First-principles data

r²SCAN gives Na<sub>2</sub>PtC<sub>2</sub> [P-3m1, No. 164] a volume per atom of 17.9 Å³ per atom.

PBE+D2 predicts that wurtzite GaP [P63mc] has a volume per atom of 19.8 Å³ per atom. In the lab, GaP (F-43m) shows a volume of 20.24 Å³/atom (diffraction).

GGA-PBE gives NbWO<sub>4</sub> [Cmmm, No. 65] ((001) plane strained biaxially by +2%) a volume per atom of 11.9 Å³ per atom.

GGA-PBEsol predicts that AlGa<sub>2</sub>SbAs<sub>2</sub> [P3m1, No. 156] ((10-10) plane strained biaxially by +1%) has a volume per atom of 25.0 Å³ per atom.

GGA-PBE predicts that ordered Mg<sub>0.75</sub>Zn<sub>0.25</sub>O [R-3m, No. 166] (+1% strain applied along the [11-20] axis) has a volume per atom of 9.8 Å³ per atom.

LDA gives CuInBi [I4mm, No. 107] a volume per atom of 21.7 Å³ per atom.

GGA-PBEsol predicts that TaSiC<sub>2</sub> [P3m1, No. 156] has a volume per atom of 12.1 Å³ per atom.

PET-MAD-S 1.6 (machine-learned potential) gives ZnSnO<sub>3</sub> [C2/m, No. 12] (under 3 GPa) a volume per atom of 11.9 Å³ per atom.

MACE-MPA-0 (machine-learned potential) predicts that Mn<sub>3</sub>Co<sub>6</sub>Ga<sub>2</sub>Si [I4/mmm, No. 139] has a volume per atom of 11.6 Å³ per atom.

MS2 predicts that LiZn [P4/mmm] has a volume per atom of 13.8 Å³ per atom. Experiment gives LiZn (Fd-3m) a volume of 15.14 Å³/atom (diffraction).

GGA-PBE predicts that rock-salt NaBr [Fm-3m] has a volume per atom of 27.6 Å³ per atom. In the lab, it shows a volume of 26.64 Å³/atom (diffraction).

MACE-MPA-0 (machine-learned potential) predicts that BaSrHfZrO<sub>6</sub> [Pmmm, No. 47] has a volume per atom of 14.8 Å³ per atom.

SevenNet-l3i5 (machine-learned potential) predicts that Al<sub>3</sub>NAs<sub>2</sub> [I-4m2, No. 119] (remark: doubtful: it relaxed to a cell whose proportions differ from the given one's by over 8%) has a volume per atom of 18.2 Å³ per atom.

GGA-PBEsol gives In5ScN6 [P31m] a volume per atom of 15.3 Å³ per atom.

Stillinger-Weber (force field) predicts that ordered ZnS<sub>0.5</sub>Se<sub>0.5</sub> [P3m1, No. 156] (under 0.5 GPa) has a volume per atom of 21.3 Å³ per atom.

LDA predicts that HfVO4 [Pmc21] has a volume per atom of 16.8 Å³ per atom.

LDA predicts that Al<sub>4</sub>TeSe<sub>2</sub>S [P3m1, No. 156] has a volume per atom of 24.6 Å³ per atom.

GGA-PBE predicts that ordered Hf<sub>0.25</sub>Ti<sub>0.75</sub>Si [Pm, No. 6] ((001) plane strained biaxially by -1.2%) has a volume per atom of 15.3 Å³ per atom.

r²SCAN+rVV10 gives AgTaO<sub>3</sub> [R-3c, No. 167] a volume per atom of 12.0 Å³ per atom. When AgTaO3 (R3c) is measured, the volume is 12.10 Å³/atom (diffraction).

LDA gives cubic perovskite CsPbF<sub>3</sub> ((001) plane strained biaxially by +1.5%) a volume per atom of 21.8 Å³ per atom. Experimentally, unstrained CsPbF3 (Pm-3m) has a volume of 22.12 Å³/atom (diffraction).

PET-OMat-S (machine-learned potential) predicts that ZrBi [P6<sub>3</sub>/mmc, No. 194] has a volume per atom of 27.1 Å³ per atom. In the lab, ZrBi (Cmcm) shows a volume of 24.80 Å³/atom (293 K, diffraction).

PET-OMat-S (machine-learned potential) predicts that WMo<sub>2</sub>CrN<sub>4</sub> [P3m1, No. 156] (-1.5% strain applied along the [0001] axis) has a volume per atom of 9.6 Å³ per atom.

r²SCAN gives Cs [Im-3m, No. 229] a volume per atom of 122.7 Å³ per atom. Experimentally, it has a volume of 110.45 Å³/atom (5 K, diffraction).

AM05 gives AgAl<sub>3</sub> [Cmmm, No. 65] a volume per atom of 16.2 Å³ per atom.